NbW [Cmmm] / DFT (PBEsol) / volume 16.5 Å³/atom
Ti₄C₃ [R-3m, no. 166], +1.5% biaxial strain in the (10-10) plane / DFT (PBEsol) / volume 12.5 Å³/atom
NaLaZr₂O₆ [P4/mmm, no. 123], at 2 GPa / DFT (PBE) / volume 13.9 Å³/atom
Ge3Si5 [Cmm2], +0.8% uniaxial strain along [010] / r2SCAN meta-GGA / volume 21.1 Å³/atom
Fe₂SnPb [P-6m2, no. 187] / MACE-MPA-0 (machine-learned potential) / volume 18.9 Å³/atom
ordered Si₀.₅Ge₀.₂₅Sn₀.₂₅ [P-4m2, no. 115] / LAK / volume 25.2 Å³/atom
MgZn4O5 [C2/m], -1.5% biaxial strain in the (001) plane / r2SCAN meta-GGA / volume 9.5 Å³/atom
ordered InSe₀.₇₅S₀.₂₅ [P3m1, no. 156] / PET-MAD-S 1.6+D3(BJ) (machine-learned potential) / volume 28.5 Å³/atom
Mg2CdZnS4 [Cm] / MACE-MPA-0 (machine-learned potential) / volume 23.1 Å³/atom
WVO₄ [P2/m, no. 10], -0.75% uniaxial strain along [001] / DFT (PBE) / volume 10.8 Å³/atom
rutile stannic oxide [P4₂/mnm, no. 136] / PBE+D3(BJ) / volume 12.4 Å³/atom; vs observed: volume 11.91 Å³/atom (diffraction)
Mn3CrGeO7 [P63] / PBE+U / volume 11.9 Å³/atom
ordered PbGe₀.₅Si₂.₅ [Cm, no. 8], -2% uniaxial strain along [010] / PET-OMAD-S (machine-learned potential) / volume 24.4 Å³/atom
ordered SrZr₀.₅Ti₀.₅O₃ [Fm-3m, no. 225] / r2SCAN meta-GGA / volume 13.0 Å³/atom
GaAl4As5 [Cm] / GFN1-xTB (tight binding) / volume 22.1 Å³/atom
tantalum dioxide [I4₁/amd, no. 141] / r2SCAN meta-GGA / volume 11.8 Å³/atom; vs observed: TaO2 (I41/a): volume 11.31 Å³/atom (diffraction)
Pt₂Al₃ [P-3m1, no. 164], -2.4% biaxial strain in the (0001) plane / optB86b-vdW / volume 15.7 Å³/atom
ordered IrNiSi₀.₅Ge₁.₅ [Pm, no. 6] / DFT (PBEsol) / volume 14.0 Å³/atom
ordered Zr₀.₅Hf₀.₂₅Ti₀.₂₅O₂ [Immm, no. 71], -1.6% biaxial strain in the (001) plane / DFT (PBEsol) / volume 11.7 Å³/atom
Ta3Ti2C5 [I4/mmm] / PET-MAD-S 1.6 (machine-learned potential) / volume 10.8 Å³/atom
LaNi₃ [R-3m, no. 166] / DFT (PBEsol) / volume 14.6 Å³/atom; vs observed: volume 15.56 Å³/atom (diffraction)
ordered Mg₀.₅Cd₀.₅SnO₂ [P4mm, no. 99] / r2SCAN+rVV10 / volume 14.9 Å³/atom
B1 sodium hydride / DFT (PBE) / volume 14.1 Å³/atom; vs observed: volume 14.53 Å³/atom (diffraction)
zirconium diselenide [P2₁/c, no. 14] / rVV10 / volume 24.3 Å³/atom
lead(II) fluoride [Fm-3m, no. 225] / vdW-DF / volume 18.7 Å³/atom; vs observed: volume 17.46 Å³/atom (diffraction)
MgAl₂SiO₆ [P-3m1, no. 164], +1.5% biaxial strain in the (0001) plane / PBEsol+D3(BJ) / volume 9.9 Å³/atom
STO [P4/mbm, no. 127], +1.6% biaxial strain in the (110) plane / PET-OMAD-S+D3(BJ) (machine-learned potential) / volume 11.8 Å³/atom; vs observed: unstrained SrTiO3 (Pm-3m): volume 11.91 Å³/atom (diffraction)
Zn2STe [P-4m2] / DFT (PBEsol) / volume 23.3 Å³/atom
HfTi5N6 [P-1] / r2SCAN meta-GGA / volume 9.9 Å³/atom
alpha-cristobalite germania, +1.2% biaxial strain in the (001) plane / PBE+D3(BJ) / volume 14.9 Å³/atom; vs observed: unstrained GeO2 (P42/mnm): volume 9.23 Å³/atom (diffraction)
LiIn [Fd-3m, no. 227] / r2SCAN meta-GGA / volume 19.8 Å³/atom; vs observed: volume 19.53 Å³/atom (diffraction)
SnSb₂Te₄ [R-3m, no. 166], -3.6% uniaxial strain along [11-20] / rev-vdW-DF2 / volume 32.2 Å³/atom; vs observed: unstrained SnSb2Te4 (R-3m): volume 31.94 Å³/atom (diffraction)